crystal, symmetry, system, functional, remark, result, measured
CoNbS4, -, "sheet, +1.5% uniaxial strain along a shortest lattice vector", r²SCAN, -, electron affinity χ 5.34 eV, -
ScZrRu3Ni3, P-4m2, -, LAK, -, mean density of states in a window of roughly ±0.2 eV centred on EF 0.882 states/eV per atom, -
Cs2SnI6, Fm-3m, -, PET-OMat-S (machine-learned potential), -, volume 48.7 A^3/atom, "volume 43.67 Å³/atom (293 K, diffraction)"
In2PI, R3m, -, PBE+D3, -, conduction-band effective mass 0.42 m_e, -
CoNiCuAl3, Cmcm, -, WC, doubtful: it includes the strain energy of another functional's geometry, formation energy from the elements -0.33 eV per atom, -
Si2CGe, Cm, -, GGA-PBEsol, -, a-axis lattice constant 12.93 angstrom; b lattice parameter 3.442 angstrom; c lattice constant 8.473 angstrom; ρ 3.881 g cm⁻³; ⟨dNN⟩ 2.034 angstrom; angle β between the conventional lattice vectors a and c 106.5 deg, -
Ga2TeSe, R3m, -, r²SCAN+rVV10, -, lowest zone-center optical phonon frequency (negative if imaginary) 52.83 cm-1, -
Eu4Ag3InAs4, P-6m2, under 1.5 GPa pressure, DFT-LDA, -, maximum atom-resolved spin moment 6.559 μ_B, -
TiTaW, Imma, -, MS2, doubtful: it includes the strain energy of another functional's geometry, formation energy from the elements 0.02 eV per atom, -
α-quartz GeO2, P3221, -, DFT-LDA, -, calculated smallest valence-to-conduction band gap at the same k-point 3.232 eV, "band gap 6.6 eV (hexagonal, quartz type)"
Ta2Te3Se, P3m1, -, PBE+D3(BJ), -, volume 24.2 A^3/atom, -
Ag3Co3Sn2, R-3m, -, PET-OMat-S (machine-learned potential), -, lowest zone-center optical phonon frequency (negative if imaginary) 58.28 cm-1, -
Pb4Sb2O, I4/mmm, -, MACE-MPA-0 (machine-learned potential), -, volume 28.9 A^3/atom, -
TiTaSnS6, P3m1, under 4 GPa pressure, GGA-PBE, -, mean density of states in a window of roughly ±0.2 eV centred on EF 0.260 states/eV per atom, -
Ge2SbBiTe5, P3m1, -, DFT-LDA, -, formation energy from the elements -0.13 eV per atom, -
CdMgSn2O6, R3, (11-20)-plane biaxial strain: -1.2%, HSE, -, calculated bandgap 3.22 eV, -
InI, Cmcm, -, HSE06@PBE, -, calculated smallest valence-to-conduction band gap at the same k-point 1.660 eV, -
fluorite PrO2, -, under 4 GPa pressure, HSEsol, -, calculated bandgap 0.00 eV, "PrO2 (fluorite, Fm-3m) at ambient pressure: band gap 2.0 eV (powder, diffuse reflectance)"
Cu2ZnSnS4, I-4, -0.8% biaxial strain in the (001) plane, PET-OMat-S (machine-learned potential), -, volume 20.2 A^3/atom, "unstrained Cu2ZnSnS4 (I-4): volume 20.02 Å³/atom (293 K, diffraction)"
Tl2ClI, -, "sheet, +6% biaxial strain in its plane", GGA-PBE, -, ⟨dNN⟩ 3.055 angstrom; vertical distance between the top and bottom atoms 3.206 angstrom; minimum first-shell coordination distance d_min of Tl 2.905 angstrom; maximum first-shell Tl–neighbour separation r_max 3.638 angstrom, -
H2NiO2, P-3m1, P-3m1 before relaxation, DFT-LDA, doubtful: it includes the strain energy of another functional's geometry, formation energy from the elements -1.02 eV per atom, "formation enthalpy -129.1 kcal/mol (298 K, EMF and calorimetry)"
hcp Rh, P63/mmc, under 6 GPa pressure, MEAM (force field), -, volume 13.4 A^3/atom, Rh (Fm-3m) at ambient pressure: volume 13.75 Å³/atom (diffraction)
RuPd2NiGe2, P-4m2, (001)-plane biaxial strain: +1%, GGA-PBE, -, mean density of states in a window of roughly ±0.2 eV centred on EF 0.760 states/eV per atom, -
In2GaAlO6, P-6m2, -, PBE+D4, -, calculated bandgap 2.12 eV, -
In3As2Sb, P3m1, uniaxial strain ε = +0.75% along [11-20], GGA-PBEsol, -, average Poisson strain -0.249 %, -
SnO2, P3121, -, PBE+D3, -, volume 17.0 A^3/atom, SnO2 (P42/mnm): volume 11.92 Å³/atom (diffraction)
AgH4SbO4, P2/m, -, PBE+D3(BJ), -, volume 10.8 A^3/atom, -
AgLiH2O2, Pm, under 12 GPa pressure, RPBE, doubtful: the gap is so narrow that the bands may be crossed or inverted, calculated smallest valence-to-conduction band gap at the same k-point 2.179 eV, -
LaScTa2O8, Cm, uniaxial strain ε = +1% along [100], GGA-PBEsol, -, maximum first-shell Ta–neighbour separation r_max 2.160 angstrom; average Poisson strain -0.157 %, -
BiSbSe2Te, R3m, -, r²SCAN+D3(BJ), -, lowest zone-center optical phonon frequency (negative if imaginary) 41.95 cm-1, -
Hf2ZrV, Imm2, (001)-plane biaxial strain: +1%, GGA-PBE, -, maximum first-shell Hf–neighbour separation r_max 3.667 angstrom; strain along the (001) plane normal -1.370 %, -
CrBr3, -, "sheet, +1.5% biaxial strain in its plane", WC, -, E_vac − E_VBM 6.44 eV, -